- WO2 in P42/mnm: r²SCAN+U average phonon frequency ⟨ω⟩ 370 cm⁻¹, Debye temp. (from avg. phonon frequency) 710 K, widest gap in the phonon density of states 0 cm⁻¹, phonon zero-point energy EZP 68.8 meV/atom, cV(298 K) 0.261 J g⁻¹ K⁻¹
- BaCu2SnSeS3 in P1, electrons: r²SCAN + SOC thermoelectric power (TEP) at 900 K with doping of 1e+18 per cubic centimetre -511 μV/K, thermoelectric power (TEP) at 900 K with doping of 1e+19 per cubic centimetre -321 μV/K, thermoelectric power (TEP) at 900 K with doping of 1e+20 per cubic centimetre -156 μV/K, thermoelectric power (TEP) at 900 K with doping of 1e+21 per cubic centimetre -65 μV/K
- strontium aluminum oxide SrAl₄O₇ in Pmn2₁, n-type conduction: HSE06 + SOC thermoelectric power (TEP) at 300 K with doping of 1e+18 per cubic centimetre -384 μV/K, thermoelectric power (TEP) at 300 K with doping of 1e+19 per cubic centimetre -195 μV/K, thermoelectric power (TEP) at 300 K with doping of 1e+20 per cubic centimetre -59 μV/K
- P₂S₆Sn₂ in Pc: DFT (r2SCAN) Frohlich mass (hole) 1.1 m_0, me* (Fröhlich model) 0.82 m_0
- cobalt germanide Co₂Ge in Pnma, at T = 300 K: DFT (r2SCAN) (remark: metallic, and in good metals electrons carry most of the heat; the lattice part leaves out scattering by electrons, so may be too high) phonon thermal conductivity (κph) 4.3 W/(m K), isotopically pure lattice thermal conductivity 4.3 W/(m K), lattice thermal conductivity of a polycrystal with 100 nm grains 3.5 W/(m K), lattice thermal diffusivity 1.3 mm²/s, heat capacity at constant volume (Cv) 3.37 MJ/(m³ K), heat-capacity-weighted relative anharmonic linewidth (% of phonon frequency) 2.0
- bismuth manganese oxide Bi₃Mn₂O₇ in P2₁: r²SCAN+U Ps 61.2 μC/cm², upper-bound estimate of the polarization reversal barrier Eb 64.9 meV/atom
- ordered Ga₀.₂₅Al₀.₇₅Sb in P4̄3m, holes: HSE06 + SOC maximum S²σ/τ at 900 K for abs(S) ≥ 100 μV/K 31 ×10¹⁰ W/(m K² s)
- RbNa3Li12Si4O16 in I4/m, at 600 K: DFT (r2SCAN) frequency below which phonons contribute 50% of κL in 100 nm grains 61 cm⁻¹, frequency below which phonons contribute 90% of κL in 100 nm grains 253 cm⁻¹
- cesium lutetium sulfide CsLuS₂ in R3̄m, n-type conduction: HSE06 + SOC highest power factor normalised by the relaxation time at 300 K 11 ×10¹⁰ W/(m K² s), highest power factor normalised by the relaxation time at 600 K 30 ×10¹⁰ W/(m K² s), highest power factor normalised by the relaxation time at 900 K 54 ×10¹⁰ W/(m K² s)
- hexagonal CrSi₂, holes: r²SCAN + SOC (remark: The undoped crystal's own electrons and holes change the coefficient by 10 μV/K or more up to 10¹⁹ per cm³ at 600 K and up to 10²⁰ at 900 K, and the second set's often at heavier doping and lower temperature too. Those values hang on the gap, and on giving electrons and holes the same relaxation time. HSE06 gives these bands a gap of 1.37 eV) maximum S²σ/τ at 300 K for abs(S) ≥ 100 μV/K 14 ×10¹⁰ W/(m K² s)
- BF₄In in Pnma: DFT (r2SCAN) frequency of the strongest Raman-active phonon 762 cm⁻¹, percentage share of the strongest Raman line in the spectrum's area 64, absolute Raman efficiency of the dominant peak 21 ×10⁻⁹ per cm per sr, Raman efficiency summed over all modes 33 ×10⁻⁹ per cm per sr, Tr(ε∞)/3 2.49
- Cu₃SbSe₄ in I4̄2m: DFT (r2SCAN) average phonon frequency ⟨ω⟩ 134 cm⁻¹, Debye temp. (from avg. phonon frequency) 258 K, widest gap in the phonon density of states 6 cm⁻¹, phonon zero-point energy EZP 25.0 meV/atom, cV(298 K) 0.305 J g⁻¹ K⁻¹ [expt.: Debye temperature = 238 K (polycrystal, 96.6% dense, from elastic constants, from sound velocities measured at room temperature)]